DFT results

β-tridymite silicon(IV) oxide (P63/mmc, no. 194), +2.25% shear strain between [0001] and [1-100] / Vashishta (force field) / energy relative to the unstrained structure: 0.565 meV/atom / shear stress: 0.466 GPa
ordered PbS0.2Te0.8 (I4/mmm, no. 139), +2% biaxial strain in the (001) plane / AM05 / energy relative to the unstrained structure: 9.473 meV/atom / direction-averaged in-plane stress σip (positive for tension): 2.172 GPa
SnSi3C2Ge2 (Pmm2, no. 25), +3% biaxial strain in the (001) plane / PBEsol / theoretical bandgap: 0.00 eV
Cu2O (Pn-3m) / RPBE / volume per atom: 14.0 A^3/atom; vs expt.: volume 12.97 Å³/atom (diffraction)
CaCo6As4 (P-6m2, no. 187) / PBE / formation energy per atom: -0.39 eV atom⁻¹
ordered Ta0.8Nb0.2C (I4/mmm, no. 139), +1.2% shear strain between [001] and [110] / PBE / theoretical bandgap: 0.00 eV
InSn2 (P2, no. 3) / PBE+D3 / formation energy per atom: 0.05 eV atom⁻¹
In3AlO6 (Cm) / PBEsol / D_calc: 6.384 g cm⁻³ / average nearest-neighbor distance ⟨dNN⟩: 1.994 Å / unit cell dimension a: 11.75 Å / cell length b: 3.198 Å / c: 6.677 Å / lattice parameter β (conventional cell): 104.2 deg
Ti2TaWCo8 (R3m, no. 160) / SevenNet-0 (machine-learned potential) / volume per atom: 12.3 A^3/atom
Al8P3As5 (Cm), Cm order with 33% unlike pairs / PET-MAD-S 1.6 (machine-learned potential) / E − E(Cm order, 46% unlike pairs): -0.233 meV/atom
Cs2PdCuF6 (Fm-3m, no. 225) / LDA / theoretical bandgap: 0.00 eV
Co4ZnGa11 (P2/m, no. 10) / PBE / volume per atom: 15.9 A^3/atom
LiBeAs (P4/nmm, no. 129), +2% uniaxial strain along [100] / PET-OMat-S (machine-learned potential) / volume per atom: 14.7 A^3/atom; vs expt.: unstrained LiBeAs (P4/nmm): volume 14.57 Å³/atom (diffraction)
IrNi2Au (Pmmm, no. 47), at 1.5 GPa / PBE / volume per atom: 13.5 A^3/atom
Fe2Co (I4/mmm, no. 139) / PBEsol (remark: not the ground state) / D_calc: 8.963 g cm⁻³ / average nearest-neighbor distance ⟨dNN⟩: 2.439 Å / unit cell dimension a: 2.444 Å / c: 10.59 Å / ⟨d⟩ from the Co site to its 12 NNs: 2.440 Å
dirubidium sulfide (Pnma, no. 62) / PBEsol / D_calc: 3.295 g cm⁻³ / average nearest-neighbor distance ⟨dNN⟩: 3.255 Å / unit cell dimension a: 8.216 Å / cell length b: 5.047 Å / c: 9.867 Å / minimum pair distance r_min around Rb sites: 3.215 Å; vs expt.: Rb2S (cubic, Fm-3m): density 2.91 g/cm³ (298 K)
B1 strontium monoselenide, +3% biaxial strain in the (001) plane, other dimensions held / PBEsol / min. optical phonon freq. at Γ (imag. as negative): 108.7 1/cm / orientationally averaged electronic relative permittivity εr,∞: 5.267 / long-wavelength index of refraction (isotropic average): 2.295 / birefringence n∥ − n⊥ relative to the optic axis: 0.011; vs expt.: unstrained SrSe (Fm-3m): refractive index 2.252 (at 540 nm); unstrained SrSe (rock-salt, Fm-3m): electronic permittivity 4.8
ordered ZnSe0.4Te0.6 (I-4m2, no. 119) / PBEsol / unit cell dimension a: 4.181 Å / c: 29.37 Å / D_calc: 5.613 g cm⁻³ / average nearest-neighbor distance ⟨dNN⟩: 2.532 Å
h-tungstia (P6/mmm, no. 191), at 15 GPa / PBE0@PBE / theoretical bandgap: 2.93 eV; vs expt.: WO3 (hexagonal, P6/mmm): band gap 2.74 eV (nanostructure, UV-vis diffuse reflectance)
CuSbOSe (R3m, no. 160) / SevenNet-0 (machine-learned potential) (remark: without LO-TO splitting) / maximum zone-center phonon frequency (no LO-TO splitting): 275 1/cm
WSSe, sheet, -0.75% biaxial strain in its plane / HSE06 (remark: doubtful) / ionisation energy: 6.13 eV
AgCuGa (R3m, no. 160) / PET-OMAD-S (machine-learned potential) / min. optical phonon freq. at Γ (imag. as negative): 79.74 1/cm
Zr3Si3N8 (C2, no. 5) / PBEsol / effective mass of electrons: 0.65 m0
RuCo2NiSi8 (Cm), +2% uniaxial strain along [001] / r2SCAN / DOS near EF (about ±0.4 eV): 0.321 states/eV per atom